hexagonal La₂HfN₂Se₂ (P6̄m2) by r2SCAN meta-GGA (remark: doubtful: the gap is so narrow that the bands may be inverted) -> orientationally averaged effective hole mass (harmonic average) 0.193 m_e
Zr₂VWSe₈, 2D sheet by DFT-LDA (remark: not the ground state) -> N(E) within ~0.2 eV of EF 0.619 states/eV per atom, spin polarisation in the vicinity of the Fermi level 28.49 %
RuCoIrSi6 (Imm2) by DFT (PBEsol) -> formation enthalpy -0.46 eV per atom
monoclinic GeSi₂O₆ (C2) by PW91 -> theoretical Eg 4.30 eV
HfTiN2 (P4/mmm) by DFT (PBE) -> N(E) within ~0.2 eV of EF 0.418 states/eV per atom, average Fermi velocity 7.256 10⁵ m/s
trigonal NaAgCl₂ (P3̄m1), (0001) in-plane biaxial strain of -2.25%, no out-of-plane cell relaxation by HSE06@PBE -> theoretical minimum direct band gap 3.151 eV
LiCdSn (P63/mmc), on the lattice of LiAuSn by DFT (PBE) -> mean distance to the closest neighbouring atom 2.850 Å, average distance from the Cd site to its 11 nearest neighbors 3.018 Å
CsPbCl2Br (P4/mmm) by DFT (PBEsol) -> volume per atom 37.2 Å3/atom
PbMgF4 (Pmn21) by WC (remark: doubtful: it includes the strain energy of another functional's geometry) -> formation enthalpy -2.77 eV per atom
monoclinic gallia by DFT (PBEsol) -> volume per atom 10.6 Å3/atom; vs expt.: volume = 10.44 Å³/atom (273 K, diffraction)
In2SbAs (P-4m2), +2% biaxial strain in the (001) plane by DFT (PBE) -> unit-cell edge length a 4.630 Å, unit-cell parameter c 6.268 Å, ρ 5.270 g/cc, mean distance to the closest neighbouring atom 2.768 Å, shortest center-to-vertex distance in the Sb coordination polyhedron 2.855 Å, longest Sb–X distance (X = first-shell neighbor) 2.855 Å
tetragonal HfZr₂CN₂ (I4mm) by MACE-MPA-0 (machine-learned potential) -> volume per atom 12.2 Å3/atom